Simulation summary

FeSi-type RuSi (space group P213) was studied in TPSS, where its formation enthalpy equals -0.68 eV/atom. Measurements on RuSi (phase not stated) find a formation enthalpy of -15.9 kcal/mol (298 K).
Within DFT-LDA, GeO (germanous oxide) (space group P4/nmm, #129) is found to have a theoretical minimum vertical band gap of 1.776 eV.
GaN (gallium mononitride) (+1.5% biaxial (0001) strain at constant perpendicular cell length) was studied in r2SCAN meta-GGA, where its theoretical VBM–CBM gap equals 2.07 eV. Experiment gives unstrained GaN (P63mc) a band gap of 3.44 eV (direct).
Within DFT (PBEsol), N6 Ni1 Sc5 (space group P-3m1, #164) is found to have a volume of 10.5 Å³ per atom.
Within rev-vdW-DF2, CdCl2-type nickelous chloride is found to have a lattice constant a of 3.449 Å, a lattice constant c of 16.96 Å, a crystal density of 3.694 g/cm^3 and a mean nearest-neighbour distance of 2.384 Å. As measured, it has a = 3.483, c = 17.4 Å (diffraction) and a density of 3.55 g/cm³ (hexagonal, 298 K).
A two-dimensional crystal of Nb1 Se1 Te1 (in-plane strain: -2%, biaxial) was studied in r2SCAN meta-GGA, where its average DOS within approximately ±0.2 eV of the Fermi level equals 0.934 states/eV per atom, its E_strained − E_unstrained equals 9.807 meV per atom and its average in-plane stress σ_2D (+ tensile, − compressive) equals -2.107 N/m.
Co1 Cu2 Pt1 (space group Cmmm, #65) was studied in LDA (VWN), where its average DOS within approximately ±0.2 eV of the Fermi level equals 1.239 states/eV per atom, its mean Fermi velocity ⟨v_F⟩ equals 2.496 10⁵ m/s, its spin polarisation near the Fermi level equals -71.04 % and its highest spin moment of any atom equals 1.788 μ_B.
Within PBE+D3(BJ), NbSSe (space group P-6m2) (P-6m2 order with 5% unlike pairs) is found to have a crystal density of 5.683 g/cm^3, a mean nearest-neighbour distance of 2.516 Å, a lattice constant a of 3.363 Å and a lattice constant c of 24.34 Å.
A two-dimensional crystal of Mo1 Se4 Ta1 (uniaxially strained in-plane by +3%, normal to a shortest lattice vector) was studied in r2SCAN meta-GGA, where its average DOS within approximately ±0.2 eV of the Fermi level equals 0.462 states/eV per atom, its E_strained − E_unstrained equals 9.340 meV per atom and its in-plane uniaxial stress (+ tensile, − compressive) equals 2.887 N/m.
Co1 O6 Sb2 Sc1 (space group C2/c, #15) was studied in PBE+U, where its formation enthalpy equals -2.09 eV/atom.
Within DFT (PBEsol), C5 Nb2 Ta1 W3 (space group Cm, #8) (biaxially strained by +1% in the (010) plane) is found to have an average DOS within approximately ±0.4 eV of the Fermi level of 0.395 states/eV per atom, an E_strained − E_unstrained of 3.519 meV per atom and a mean in-plane stress (negative in compression) of 5.483 GPa.
C1 Hf1 N1 Ti1 (space group P4/mmm, #123) (uniaxially strained by -1.6% along [001]) was studied in PET-OMAD-S (machine-learned potential), where its lowest ω_opt(Γ) (< 0 if imaginary) equals 227.9 1/cm.
Cu4SnN4 (space group P-43m) was studied in PBE+D3(BJ), where its average DOS within approximately ±0.2 eV of the Fermi level equals 0.707 states/eV per atom.
Within GFN1-xTB (tight binding), C2 Si9 Sn1 (space group Cm, #8) (uniaxially strained by -3% along [010]) is found to have a volume of 18.1 Å³ per atom.
A two-dimensional crystal of Mo1 S4 Se2 W2 was studied in DFT-LDA (remark: doubtful), where its electron affinity χ equals 4.23 eV.
Within MACE-MPA-0 (machine-learned potential), Al9 Co2 Eu1 (space group P6/mmm, #191) (uniaxially strained by +4.5% along [1-100]) is found to have an E_strained − E_unstrained of 9.868 meV per atom and an axial stress under uniaxial loading (tensile positive) of 4.060 GPa.
Within DFT-LDA, fluorite-type cobalt disilicide (space group Fm-3m, #225) (uniaxially strained by +2.4% along [111]) (remark: without LO-TO splitting) is found to have a highest Γ-point phonon frequency of 346 1/cm.
Within PBE+D3(BJ), 1T'-tantalum(IV) telluride (space group C2/m, #12) (uniaxially strained by -4.5% along [100]) is found to have a largest Ta–ligand distance in the first coordination shell of 2.891 Å and a mean ε_trans of 1.127 %.
Cr4 Fe1 Mg1 O8 (space group Imm2, #44) was studied in PBE+U, where its magnetic moment equals 0.29 Bohr magnetons per atom.
Within optB88-vdW, Hg1 S1 Se1 Zn1 (space group R3m, #160) (external pressure of 4 GPa) is found to have a lowest ω_opt(Γ) (< 0 if imaginary) of -33.40 1/cm.
Within DFT (PBE), Ga1 Hf2 Li1 O6 (space group P4/mmm, #123) (cell parameters taken from LiGaTi2O6) is found to have a mean nearest-neighbour distance of 2.069 Å and a mean Hf-site bond distance (CN = 6) of 1.944 Å.
Within optB86b-vdW, In2 Li1 Pt1 (space group Fm-3m, #225) is found to have a volume of 17.8 Å³ per atom.
Within r2SCAN+D3(BJ), Mo1 Re1 S8 W2 (space group P3m1, #156) (shear strain of +3% between the [1-100] and [0001] directions) is found to have an average DOS within approximately ±0.4 eV of the Fermi level of 0.277 states/eV per atom, an E_strained − E_unstrained of 0.886 meV per atom and a shear stress component of 0.510 GPa.
Ni1 Pd1 Pt2 Si4 (space group Pm, #6) was studied in r2SCAN meta-GGA (remark: doubtful: it includes the strain energy of another functional's geometry), where its formation enthalpy equals -0.59 eV/atom.
Within r2SCAN meta-GGA, Ir2 Si2 Th1 (space group P4/nmm, #129) (biaxially strained by +1.5% in the (001) plane) is found to have an average DOS within approximately ±0.2 eV of the Fermi level of 0.455 states/eV per atom, an E_strained − E_unstrained of 6.770 meV per atom and a mean in-plane stress (negative in compression) of 4.227 GPa.
Within LDA (VWN), InGaBiCl (space group P3m1) is found to have a theoretical VBM–CBM gap of 0.00 eV.
Within r2SCAN meta-GGA, a two-dimensional crystal of Hf4 Pt1 S8 Se1 Te1 (in-plane strain: +2.25%, biaxial) is found to have an electron affinity χ of 5.09 eV.
Ti2SiGe (space group P-6m2) (-1% biaxial strain in the (11-20) plane) was studied in DFT-LDA, where its mean Fermi velocity ⟨v_F⟩ equals 3.018 10⁵ m/s, its E_strained − E_unstrained equals 1.403 meV per atom and its mean in-plane stress (negative in compression) equals -1.403 GPa.
Within MACE-MPA-0 (machine-learned potential), Pd4 Si4 Sr1 Zr1 (space group P4mm, #99) is found to have an elastic constant C44 of 37.76 GPa, a ν_VRH of 0.373, a longitudinal sound speed in the polycrystalline material of 4.831 km/s, a transverse elastic wave velocity in the polycrystal of 2.177 km/s and a Debye characteristic temperature from elastic data of 281.6 K.
Within PET-MAD-S 1.6 (machine-learned potential), B2 P1 Sb1 (space group P3m1, #156) is found to have a volume of 14.8 Å³ per atom.
Within PET-OMat-S (machine-learned potential), LaIrGe3 (space group I4mm) is found to have a volume of 20.4 Å³ per atom.
Within r2SCAN+rVV10, MgSnN2 (magnesium tin nitride) (space group P3m1, #156) is found to have a volume of 13.9 Å³ per atom.